Computed values

Zr<sub>2</sub>TiO<sub>6</sub> (P4<sub>2</sub>/mnm) by HISS → theoretical smallest direct gap 5.105 eV
Ca4ZnO5 (I4), (100) surface, 11.0 Å film by HSE → theoretical smallest direct gap 3.808 eV
(010)-oriented YScO<sub>4</sub> surface (Cm), 8.9 Å film by r²SCAN → theoretical smallest direct gap 3.263 eV
(100)-oriented OsSbTe surface (P2<sub>1</sub>/c), 12.1 Å film by HSE03 → theoretical smallest direct gap 0.521 eV
(100)-oriented PbB<sub>2</sub>Se<sub>4</sub> surface (I422), 11.1 Å film by GGA-PBEsol → theoretical smallest direct gap 1.686 eV
Ba<sub>2</sub>CaUO<sub>6</sub> (P2<sub>1</sub>/c) by r²SCAN → theoretical smallest direct gap 2.467 eV
(110)-oriented SrScCuTe<sub>3</sub> surface (Cmcm), 8.0 Å film by HSE → theoretical smallest direct gap 2.087 eV
(010)-oriented AcCN<sub>2</sub>F surface (P2<sub>1</sub>/m), 12.3 Å film by HISS → theoretical smallest direct gap 5.012 eV
hafnium disulfide (HfS<sub>2</sub>) (Fd-3m), (001) surface, 7.7 Å film by HSE → theoretical smallest direct gap 1.639 eV
(11-20)-oriented GaB<sub>3</sub>N<sub>3</sub>P surface (P3m1), 5.8 Å film by optPBE-vdW → theoretical smallest direct gap 1.050 eV
In2GaTeSe2 (Cm), sheet, 1 layer by r2SCAN+D3(BJ) → theoretical smallest direct gap 1.822 eV
YInO3 (Pnma), (100) surface, 11.6 Å film by GGA-PBEsol → theoretical smallest direct gap 1.984 eV
FrCdI3 (C2/m) by HSE → theoretical smallest direct gap 3.848 eV
SrAlSiH, (11-20)-oriented slab, about 8 Å thick, with Cl for the outermost H by HISS → theoretical smallest direct gap 1.550 eV
CaAg2SiSe4 (I222), (100) surface, 10.6 Å film by HISS (remark: doubtful: the cells may differ in a second way, such as a distortion that only some of them made, so their differences needn't come from the stated change) → theoretical smallest direct gap 1.851 eV
(001)-oriented InGa<sub>2</sub>AlO<sub>6</sub> surface (C2/c), 7.8 Å film by HISS → theoretical smallest direct gap 3.893 eV
Mg2C (Fm-3m), (111) surface, 15.7 Å film by GGA-PBEsol → theoretical smallest direct gap 0.815 eV
(010)-oriented KHO surface (P2<sub>1</sub>/c), 7.9 Å film by GW (G0W0@r2SCAN) (remark: doubtful) → theoretical smallest direct gap 5.791 eV
Ba5P4 (Cmce) by HSE12s → theoretical smallest direct gap 1.729 eV
BeZnTe2 (Cm) by HISS → theoretical smallest direct gap 3.324 eV, m<sub>h</sub>* (harmonic average over directions) 0.292 m_e
(110)-oriented ordered GeS<sub>0.5</sub>Te<sub>0.5</sub> surface (P2<sub>1</sub>/m), 9.9 Å film by HSE → theoretical smallest direct gap 1.273 eV
(001)-oriented ordered Si<sub>0.5</sub>Ge<sub>0.5</sub> surface (P4<sub>1</sub>22), 12.5 Å film, hydrogen-capped by HISS → theoretical smallest direct gap 1.911 eV
(0001)-oriented Ba<sub>3</sub>RuN<sub>3</sub> surface (P6<sub>3</sub>/m), 10.9 Å film by HSE (remark: doubtful: the gap is so narrow that the bands may be crossed or inverted) → theoretical smallest direct gap 0.086 eV
MgHgZnTe<sub>3</sub> (Cm) by HSEsol → theoretical smallest direct gap 1.527 eV, m<sub>h</sub>* (harmonic average over directions) 0.256 m_e
Hf2ZrS4Se2 (Cm) by HSE06+D3 → theoretical smallest direct gap 1.720 eV, m<sub>h</sub>* (harmonic average over directions) 0.339 m_e
La<sub>2</sub>WN<sub>4</sub> (Fddd) by BEEF-vdW → theoretical smallest direct gap 1.737 eV
Hf<sub>2</sub>Zr<sub>2</sub>SnS<sub>10</sub> (C2/m), two-dimensional (2D) nanosheet, 1 layer by HSE06+D3(BJ) → theoretical smallest direct gap 2.261 eV, m<sub>h</sub>* (harmonic average over directions) 0.388 m_e
MgCdS2 (P-4m2), (100) surface, 14.2 Å film by HISS → theoretical smallest direct gap 3.577 eV
(11-20)-oriented ordered Ba<sub>2</sub>Si<sub>0.5</sub>Ge<sub>0.5</sub> surface (R-3m), 5.5 Å film by HSE → theoretical smallest direct gap 0.493 eV
Ca2Au2AsSb (P3m1), (11-20) surface, 9.0 Å film by HSE → theoretical smallest direct gap 1.692 eV
(101)-oriented CsPbCl<sub>2</sub>Br surface (P4/mbm), 9.4 Å film by HSE → theoretical smallest direct gap 4.019 eV; vs experimental value: bulk CsPbCl2Br (alloy, Pnma): band gap 2.88 eV
Ge<sub>2</sub>O<sub>3</sub> (R-3) by LDA → theoretical smallest direct gap 3.405 eV